Volume, by material and method

Tl4Sn5S12 (P-1). Calculations give 25.48 Å³/atom with r2SCAN+rVV10. Experiment gives 25.54 Å³/atom (293 K, diffraction).

C6H16Cl2N4O10 (P21/c). Calculations give 8.78 Å³/atom with r2SCAN+rVV10. In the lab it is 9.38 Å³/atom (293 K, diffraction).

K2MoCl6 (Fm-3m). Calculations give 23.22 Å³/atom with DFT (LDA), 29.17 Å³/atom with MACE-MPA-0 (machine-learned potential), 28.18 Å³/atom with DFT (PBE), 26 Å³/atom with WC and 25.55 Å³/atom with DFT (PBEsol). Experiment gives 26.55 Å³/atom (diffraction).

Ca4SmO(BO3)3 (Cm). Calculations give 12.59 Å³/atom with DFT (r2SCAN), 12.92 Å³/atom with DFT (PBE) and 12.46 Å³/atom with r2SCAN+rVV10. Measurements give 12.76 Å³/atom (diffraction) and 12.70 Å³/atom (diffraction).

NH4Ho(SO4)2·H2O (P21/c). Calculations give 9.94 Å³/atom with DFT (r2SCAN). Measurements give 10.07 Å³/atom (296 K, diffraction).

Sn2(BF4)F3 (P21/c). Calculations give 14.71 Å³/atom with r2SCAN+rVV10. Experiment gives 16.80 Å³/atom (diffraction).

cinnabar (HgS). Calculations give 21.82 Å³/atom with DFT (LDA), 21.51 Å³/atom with PET-OMAD-S+D3(BJ) (machine-learned potential), 24.2 Å³/atom with vdW-DF, 23.69 Å³/atom with PET-OMat-S+D3(BJ) (machine-learned potential) and 25.35 Å³/atom with DFT (r2SCAN). Measurements give 23.55 Å³/atom (diffraction).

Na2ZrGeO5 (P21/c). Calculations give 13.2 Å³/atom with DFT (r2SCAN). Measurements give 13.09 Å³/atom (diffraction).

BaMg4Si3 (P4/mmm). Calculations give 22.82 Å³/atom with DFT (r2SCAN), 22.41 Å³/atom with PET-OMAD-S (machine-learned potential), 22.97 Å³/atom with DFT (PBE), 22.36 Å³/atom with DFT (PBEsol) and 22.75 Å³/atom with PET-MAD-S 1.6 (machine-learned potential). Measurements give 22.90 Å³/atom (293 K, diffraction).

L12 MnPt3 (Pm-3m). Calculations give 14.51 Å³/atom with DFT (PBEsol), 14.15 Å³/atom with DFT (LDA), 15.14 Å³/atom with DFT (PBE), 15.04 Å³/atom with hybrid DFT (HSE06) and 14.94 Å³/atom with DFT (r2SCAN). Measurements give 14.80 Å³/atom (diffraction) and 14.83 Å³/atom (diffraction).

Sr2Pb (Pnma). Calculations give 39.36 Å³/atom with hybrid DFT (HSE06), 37.57 Å³/atom with DFT (PBEsol), 39.83 Å³/atom with DFT (PBE), 39.12 Å³/atom with DFT (r2SCAN) and 39.91 Å³/atom with PET-OMat-S (machine-learned potential). In the lab it is 38.47 Å³/atom (diffraction).

K3EuSi3O8(OH)2 (Pnma). Calculations give 14.04 Å³/atom with DFT (r2SCAN). Measurements give 14.10 Å³/atom (293 K, diffraction).

CuPO3F (P-1). Calculations give 12.89 Å³/atom with r2SCAN+U+rVV10, 12.9 Å³/atom with HSE06+D3, 13.24 Å³/atom with DFT (r2SCAN) and 13.3 Å³/atom with r2SCAN+U. Measurements give 13.04 Å³/atom (120 K, diffraction).

Na3GaB4O9 (P21/m). Calculations give 10.65 Å³/atom with DFT (r2SCAN). Experiment gives 10.63 Å³/atom (293 K, diffraction).

ThCrB4 (Pbam). Calculations give 10.75 Å³/atom with DFT (r2SCAN). Experiment gives 10.76 Å³/atom (diffraction).

Sr6Cu3N5 (P42mc). Calculations give 19.49 Å³/atom with DFT (r2SCAN) and 19.45 Å³/atom with r2SCANh. In the lab it is 19.63 Å³/atom (diffraction).